TaVO5 (P2_1/m) (pressure: 3 GPa) was studied in r2SCAN, where its theoretical smallest direct gap equals 2.031 eV.

Within PBE, BaCaTi2O6 (P4/mmm) is found to have a theoretical smallest direct gap of 2.085 eV.

Within PBE0@PBE, ordered Ge0.75Si0.25O2 (R-3) (ε_[1-100] = +1.6%, uniaxial) is found to have a theoretical smallest direct gap of 3.886 eV.

Within HSE06, Ba2PbHfO6 (P4/mmm) is found to have a theoretical smallest direct gap of 2.668 eV.

ordered ZnSe0.5Te0.5 (R3m) (ε_[0001] = +2%, uniaxial) was studied in r2SCAN, where its theoretical smallest direct gap equals 0.996 eV. When unstrained ZnSe0.5Te0.5 (alloy, F-43m) is measured, the band gap is 2.12 eV.

NaMn2InTe4 (I-42m) was studied in rSCAN, where its theoretical smallest direct gap equals 2.023 eV.

Within HSE03, LiI (P63mc) (-1.5% biaxial strain in the (0001) plane) is found to have a theoretical smallest direct gap of 5.282 eV. Experimentally, LiI (P63mc) has an optical gap of 6.12 eV (film, exciton spectrum).

YScInN3 (Imm2) was studied in PBEsol, where its theoretical smallest direct gap equals 1.452 eV.